cinnabar-type CdTe (space group P3121), +1% uniaxial strain along [1-100], other dimensions held | HSE06 hybrid DFT (remark: without LO-TO splitting) | top optical phonon: 158 cm-1; vs experiment: unstrained CdTe (F-43m): highest zone-centre phonon = 141 cm⁻¹ (Raman scattering)
alpha-PbO2 (space group Pbcn), uniaxial [100] strain of -0.5% | HSE12+SOC | volume: 13.3 Å³/atom; vs experiment: unstrained PbO2 (Pbcn): volume = 13.49 Å³/atom (diffraction)
CoSn4 (space group Ccce) | AM05 | density of states within about 0.4 eV of the Fermi level: 0.440 states/eV per atom
ZnTi4 (space group I4/mmm), -2.4% biaxial strain parallel to (100) | HSEsol | volume: 15.7 Å³/atom